According to PET-OMat-S (machine-learned potential), Ga3AlAs2Sb2 [P1, no. 1] (P1 order with 46% unlike pairs) has an aggregate compressional wave velocity VP of 4.424 km/s, a transverse elastic wave velocity in the polycrystal of 2.571 km/s and a θD from elastic constants of 283.4 K.
At the DFT-LDA level, SbAlPAs [P3m1, no. 156] shows a volume per atom of 25.9 Å3/atom.
At the SevenNet-l3i5 (machine-learned potential) level, MoTiHf2Si4 [Pm, no. 6] (remark: without LO-TO splitting) shows an ω_max(Γ) of 450 cm⁻¹.
At the DFT (PBEsol) level, Ag2H2OSe [Pm, no. 6] shows a wavenumber of the lowest-lying optical phonon at the Brillouin zone centre (negative if imaginary) of 44.79 cm⁻¹.
According to r2SCAN meta-GGA, GeSnSTe [P4/mmm, no. 123] (at 4 GPa) has an a of 4.154 Å, a c-axis length of 5.723 Å, a calculated density of 5.901 g/cm3 and an average nearest-neighbor distance ⟨dNN⟩ of 2.861 Å.
According to CHGNet 0.3.0 (machine-learned potential), MoV4Ti [F-43m, no. 216] (-0.8% uniaxial strain along [001]) has a volume per atom of 14.4 Å3/atom.
At the DFT (PBE) level, Cd2Zr [I4/mmm, no. 139] (on the lattice of ZrAg2) shows a density of states within about 0.2 eV of the Fermi energy of 1.165 states/eV per atom and an average Fermi velocity of 3.013 10⁵ m/s.
According to DFT (PBE), aluminum arsenide (-4.5% biaxial strain in the (001) plane, other dimensions held) has an E_strain of 50.70 meV/atom and a direction-averaged in-plane stress σip (positive for tension) of -8.368 GPa.
According to DFT (PBEsol), β-brass (ZnCu) [Pm-3m, no. 221] has a second-order elastic constant C44 of 97.53 GPa and a Poisson's ratio (Hill) of 0.387. When it is measured, the C44 is 82.4 GPa (experiment) and the Poisson's ratio is 0.356 (298 K, adiabatic, Hill average of single-crystal elastic constants, ultrasonic).
At the DFT (PBE) level, rocksalt hafnium mononitride [Fm-3m, no. 225] shows a bulk modulus B0 of 270 GPa. In the lab, HfN (Fm-3m) shows a bulk modulus of 260 GPa.
According to DFT (PBEsol), hcp technetium (at 20 GPa) has a density of states within about 0.2 eV of the Fermi energy of 0.930 states/eV per atom, an average Fermi velocity of 5.800 10⁵ m/s and a Tm of 3272 K. Measurements on Tc (hcp, P63/mmc) at ambient pressure find a melting point of 2445 K.
According to r2SCAN meta-GGA, Si2GeSn [P3m1, no. 156] (+1% uniaxial strain along [0001]) has an a of 4.067 Å, a c-axis length of 13.59 Å, a calculated density of 4.222 g/cm3, an average nearest-neighbor distance ⟨dNN⟩ of 2.478 Å, a shortest Ge nearest-neighbour distance of 2.459 Å and a distance from Ge to its farthest first-shell neighbor of 2.567 Å.
At the LAK level, NbMoPt2 [Pm] shows a density of states within about 0.2 eV of the Fermi energy of 0.798 states/eV per atom.
At the DFT-LDA level, Al2NP [P3m1] shows a second-order elastic constant C44 of 50.16 GPa, a Poisson's ratio (Hill) of 0.295, a Vickers hardness (empirical model) of 8.749 GPa, an aggregate compressional wave velocity VP of 8.434 km/s, a transverse elastic wave velocity in the polycrystal of 4.551 km/s and a θD from elastic constants of 617.6 K.
According to PBE+D3(BJ), MoSnSe3Te [P3m1, no. 156] has a DOS at the Fermi level of 0.300 states/eV per atom.
At the PET-OMat-S (machine-learned potential) level, VSiC2 [P3m1, no. 156] shows a volume per atom of 11.0 Å3/atom.
At the DFT-LDA level, Fe3RhN [Pm-3m] (-1.6% biaxial strain in the (111) plane) shows a volume per atom of 10.0 Å3/atom.
According to DFT (PBEsol), NiCoY2O6 [P4mm, no. 99] (on the lattice of Bi2CoNiO6) has an average nearest-neighbor distance ⟨dNN⟩ of 1.966 Å and an average Y-site bond length (first coordination sphere) of 2.421 Å.
At the MACE-MPA-0 (machine-learned potential) level, FeZrBC [P4mm, no. 99] (remark: without LO-TO splitting) shows an ω_max(Γ) of 870 cm⁻¹.
At the DFT (PBEsol) level, Mg3P2 [P-3m1] shows an a of 4.137 Å, a c-axis length of 6.481 Å, a calculated density of 2.332 g/cm3, an average nearest-neighbor distance ⟨dNN⟩ of 2.579 Å, a shortest P nearest-neighbour distance of 2.518 Å and a distance from P to its farthest first-shell neighbor of 2.822 Å. Measurements on Mg3P2 (cubic, anti-Mn2O3 type, Ia-3) find a density of 2.06 g/cm³.
According to LDA (VWN), CaMn2Pb2 [I4/mmm] (spins alternating (001) planes) (remark: doubtful: it includes the strain energy of another functional's geometry) has a ΔE vs. FM start of -40.53 meV per Mn atom.
According to MACE-MPA-0 (machine-learned potential), AuSbSe2 [R3m, no. 160] has a second-order elastic constant C44 of 3.92 GPa, a Poisson's ratio (Hill) of 0.300, an aggregate compressional wave velocity VP of 1.831 km/s, a transverse elastic wave velocity in the polycrystal of 0.978 km/s and a θD from elastic constants of 108.5 K.
According to DFT (PBEsol), AlMnFe2O6 [P4/mmm, no. 123] (at 8 GPa) has a theoretical band-gap energy of 0.00 eV.
According to revTPSS, titanium mononitride has a formation energy from the elements of -1.83 eV atom⁻¹. Experiment gives TiN (Fm-3m) a formation enthalpy of -338 kJ/mol, or -1.75 eV/atom (rock-salt (B1), 293 K).